DFT (LDA) predicts that ordered Al0.5In0.5N (No. 187) has a volume of 17.0 Å³/atom.
DFT (LDA) predicts that SrSiP2 (No. 156) has a volume of 25.2 Å³/atom.
DFT-PBEsol predicts that SnSrHfTiO6 (Pmm2) has a volume of 13.2 Å³/atom.
In experiments on YS (Fm-3m), the volume is 20.65 Å³/atom (diffraction). DFT (r2SCAN) predicts that rock-salt YS (Fm-3m) has a volume of 21.1 Å³/atom.
DFT-PBE predicts that Pt3Cd3Sn2 (Pm) (+3% uniaxial strain along [001]) has a volume of 21.0 Å³/atom.
DFT-PBE gives ZrWC2 (Pmm2) (-2% uniaxial strain along [001]) a volume of 11.8 Å³/atom.
SevenNet-0 (machine-learned potential) predicts that Hf3NbO8 (Pmm2) has a volume of 11.2 Å³/atom.
optB88-vdW predicts that Sr2TiRuO6 (P4/mmm) has a volume of 12.2 Å³/atom.
DFT-PBEsol gives Tl2VCS (P-6m2) a volume of 19.4 Å³/atom.
PET-OMat-S (machine-learned potential) predicts that AlBBi2 (No. 160) (under an applied pressure of 3 GPa) has a volume of 25.9 Å³/atom.
PET-OMat-S (machine-learned potential) gives PtCuCoTi (No. 99) a volume of 13.5 Å³/atom.
PET-OMat-S (machine-learned potential) gives ordered In0.8Ga0.2Sb (No. 160) a volume of 35.3 Å³/atom.